DFT results

tetragonal AlCaMgSn₂ [I4̄m2, no. 119] / PBEsol / volume: 25.3 A^3/atom
monoclinic BrCsI [Cm, no. 8] / PBEsol / volume: 49.6 A^3/atom
tetragonal BiIn [P4₂/mnm, no. 136] / B1WC / volume: 39.2 A^3/atom [observed: BiIn (P4/nmm): volume = 29.88 Å³/atom (diffraction)]
tetragonal Ba₂HfO₄ [I4/mmm, no. 139], at 15 GPa / r2SCAN / volume: 15.1 A^3/atom
hexagonal LiO₂Sc [P6₃/mmc, no. 194] / PBEsol / volume: 12.3 A^3/atom
tetragonal Au₉Cu₂Mn [P4/mmm, no. 123] / PBEsol / volume: 16.2 A^3/atom
orthorhombic ordered KZn₁.₅Cd₂.₅PAs₂ [Fmm2, no. 42] / HSE06 / volume: 24.5 A^3/atom
tetragonal CrRaS₂ [P4/nmm, no. 129], spins alternating (100) planes / PBEsol / volume: 23.8 A^3/atom
cubic Al₃Ir₈Mg₄Si [Pm3̄m, no. 221] / r2SCAN+rVV10 / volume: 13.6 A^3/atom
tetragonal CuGa₂Rh₄Zn [I4mm, no. 107] / PBEsol / volume: 13.2 A^3/atom
monoclinic BC₂Ca₃La₆Pb₃ [C2/m, no. 12] / PBEsol / volume: 27.1 A^3/atom
NbVN2 [P-6m2] / PBEsol / volume: 9.6 A^3/atom
cubic Ba₂FeO₆Pb [Fm3̄m, no. 225], at 3 GPa / TM (remark: not the ground state) / volume: 13.7 A^3/atom
tetragonal GaTi₃ [I4/mmm, no. 139] / PET-OMAD-S (machine-learned potential) / volume: 15.7 A^3/atom [observed: GaTi3 (P63/mmc): volume = 16.54 Å³/atom (diffraction)]
NiPt3Te4 [Fmmm], +2% biaxial strain in the (001) plane / r2SCAN / volume: 26.4 A^3/atom
tetragonal Al₅Co₄W [P4/mmm, no. 123] / HISS / volume: 11.7 A^3/atom
RbNa5As2 [Immm] / MACE-MPA-0 (machine-learned potential) / volume: 32.4 A^3/atom
rhombohedral Te [R3̄, no. 148] / r2SCAN / volume: 36.8 A^3/atom [observed: Te (P3121): volume = 33.99 Å³/atom (diffraction)]
EuIr2Sb2 [I4/mmm] / PBEsol / volume: 21.9 A^3/atom
Sc2PtCu2 [I4/mmm] / vdW-DF3-opt2 / volume: 15.8 A^3/atom
monoclinic C₂H₆Zn [P2₁/c, no. 14], at 1 GPa / PET-OMat-S+D3(BJ) (machine-learned potential) / volume: 8.7 A^3/atom [observed: C2H6Zn (P21/c) at ambient pressure: volume = 10.61 Å³/atom (150 K, diffraction)]
orthorhombic Mo₃NiW₂ [Pmmm, no. 47] / r2SCAN / volume: 15.2 A^3/atom
tetragonal CCl₆Sr₆Te [P4/mmm, no. 123] / WC / volume: 30.5 A^3/atom
tetragonal OsTaTi₂ [P4/mmm, no. 123] / r2SCAN / volume: 16.1 A^3/atom